DFT results

rhombohedral barium bismuth oxide [R-3, #148], point defect K_{Bi} (site 2 of 2), 1/8 substitution by LDA -> computed widest gap near the Fermi level 0.234 eV, computed gap between filled and empty levels 0.000 eV
yttrium silver aluminum germanide (Y3AgAl3Ge2) [P-62m, #189], (10-10) surface, slab thickness = 6.0 Å by r2SCAN -> mean distance to the nearest neighbour 2.773 Å, distance between the film's outermost nuclei 4.945 Å, shortest distance between two atoms 2.671 Å
Hf1 S9 Se1 Sn4 [Cm, #8], isolated sheet, N = 2 layers by r2SCAN+D3(BJ) -> computed band gap 0.9 eV
L12 TaIr3 [Pm-3m] by MACE-MPA-0 (machine-learned potential) -> volume 15 Å³ per atom; vs experiment: volume = 14.67 Å³/atom (diffraction)
chalcopyrite cadmium tin diphosphide [I-42d, #122] by PBEsol -> elastic constant C44 41.04 GPa, Poisson's ratio (Hill average) 0.299, longitudinal speed of sound in a polycrystal 4.659 km/s, transverse speed of sound in a polycrystal 2.494 km/s, elastic Debye temperature 283.3 K; vs experiment: Debye temperature = 264 K (chalcopyrite)
NbPtS2Se2 [Pm], sheet, 1 layer by r2SCAN+D3(BJ)+SOC -> density of states within about 0.2 eV of the Fermi level 0.577 states/eV per atom
intermetallic Zr3Pd2Al [P4/mmm, #123], point defect Hf_{Zr} (next to 4 Al, 4 Pd and 4 Zr), 1/12 substitution by r2SCAN -> density of states within about 0.4 eV of the Fermi level 0.854 states/eV per atom
NiS2, (100) film, about 9 Å thick, with O for the outermost S by PBEsol -> mean distance to the nearest neighbour 1.945 Å, height between the outermost atoms 7.445 Å, distance from a replaced site to the nearest atom of the rest of the film 1.526 Å